Task: estimate the SCAN+rVV10 result for Mg2PtZn (Fm-3m).
Answer: energy of formation -0.66 eV/atom

Q: What does MACE-MPA-0 (machine-learned potential) give for RuSi (Pnma, No. 62)?
A: The lowest optical phonon at the zone centre (negative if imaginary) is 107.4 cm⁻¹.

Task: estimate the DFT-r2SCAN result for CuAsO4 (I-4, No. 82).
Answer: volume 12.8 Å³/atom

Experimentally, unstrained CrB4 (Immm) has a volume of 7.48 Å³/atom (293 K, diffraction).
Q: What does DFT-HSE06 give for CrB4 (Immm, No. 71) (biaxially strained by -0.8% in the (001) plane)?
A: The volume is 7.1 Å³/atom.

Q: What does LAK give for CrIr3 (Pm-3m)?
A: The net moment is 0.33 μB/atom.

Q: What does DFT-HSE06 give for LaYCdZn (P4mm, No. 99) (remark: without LO-TO splitting)?
A: The top optical phonon is 137 cm-1.

Task: estimate the DD-r2SCANH result for ordered AuAlSe1.5Te0.5 (C2, No. 5) (at p = 2 GPa).
Answer: calculated band gap 2.23 eV

Task: estimate the DFT-HSE06 result for SrLaPt2Zn2 (P-3m1, No. 164) (remark: without LO-TO splitting).
Answer: top optical phonon 185 cm-1

Q: What does DFT-r2SCAN give for ordered In0.25Ga0.75Sb0.25As0.75 (Amm2, No. 38) (at p = 2 GPa)?
A: The lowest optical phonon at the zone centre (negative if imaginary) is 46.32 cm⁻¹.

Q: What does DFT-r2SCAN give for LiSb3O4Cl2 (Amm2, No. 38) (biaxially strained by +3% in the (100) plane) (remark: without LO-TO splitting)?
A: The top optical phonon is 573 cm-1.

When Sr2CuO3 (orthorhombic, linear Cu-O chains, Immm) is measured, a = 12.709, b = 3.914, c = 3.499 Å (powder X-ray diffraction, on the paper's own axes).
Task: estimate the DFT-r2SCAN result for Sr2CuO3 (Immm, No. 71) (biaxially strained by +2.4% in the (001) plane).
Answer: lattice constant a 3.594 Å, lattice constant b 4.023 Å, lattice constant c 12.41 Å, density 5.308 g/cm³, mean distance to the nearest neighbour 2.117 Å and shortest distance from O to its first shell of neighbours 1.914 Å

Task: estimate the DFT-HSE06 result for LaTiRh2Zn (I-4m2, No. 119).
Answer: calculated band gap 0.00 eV

Task: estimate the DFT-PBEsol result for ordered W0.5Mo0.5N (P3m1, No. 156).
Answer: elastic constant C13 249.0 GPa, elastic constant C33 678.4 GPa, elastic constant C44 50.14 GPa, Drude plasma energy (mean over directions) 5.197 eV, Drude plasma energy (in the basal plane) 4.568 eV and Drude plasma energy (along c) 6.268 eV

Task: estimate the MACE-MPA-0 (machine-learned potential) result for Mg2Ir2Al (Immm, No. 71).
Answer: energy of formation -0.53 eV/atom

Task: estimate the DFT-PBEsol result for NiCuIn (F-43m) (on the lattice of NiAuIn).
Answer: net moment 0.00 μB/atom

Q: What does PET-OMAD-S (machine-learned potential) give for Sb2AlNAs2 (P3m1, No. 156)?
A: The energy of formation is 0.28 eV/atom.

Q: What does DFT-HSE06 give for CsLiO2Cl (Cm, No. 8)?
A: The energy of formation is -1.08 eV/atom.

Task: estimate the PET-OMat-S (machine-learned potential) result for TiCuZn (P4mm, No. 99).
Answer: energy of formation -0.10 eV/atom

Q: What does PET-OMat-S (machine-learned potential) give for TiIrPtAu (Pmmm, No. 47) (remark: without LO-TO splitting)?
A: The top optical phonon is 189 cm-1.

Task: estimate the PET-OMAD-S (machine-learned potential) result for SrCuAgGeS3Se (P1, No. 1) (at p = 2 GPa).
Answer: volume 20.3 Å³/atom

Task: estimate the DFT-PBEsol result for Zr8Fe3Ni (P422, No. 89) (remark: without LO-TO splitting).
Answer: top optical phonon 259 cm-1

Task: estimate the PBEsol+U result for AgZnPO4 (I-4) (+1.6% biaxial strain in the (001) plane, other dimensions held).
Answer: lowest optical phonon at the zone centre (negative if imaginary) 62.92 cm⁻¹, mean electronic relative permittivity 3.131, long-wavelength refractive index (mean over directions) 1.769 and birefringence (extraordinary less ordinary index) -0.015

Q: What does DFT-PBEsol give for ordered Mg0.5Zn0.5Se0.75Te0.25 (Cm, No. 8)?
A: The volume is 25.7 Å³/atom.

Task: estimate the DFT-r2SCAN result for InPO4 (I41/amd, No. 141).
Answer: elastic constant C33 415.9 GPa, elastic constant C44 76.87 GPa, highest zone-centre vibration of the computed cell 1048 cm⁻¹, Poisson's ratio (Hill average) 0.316, longitudinal speed of sound in a polycrystal 6.938 km/s and transverse speed of sound in a polycrystal 3.599 km/s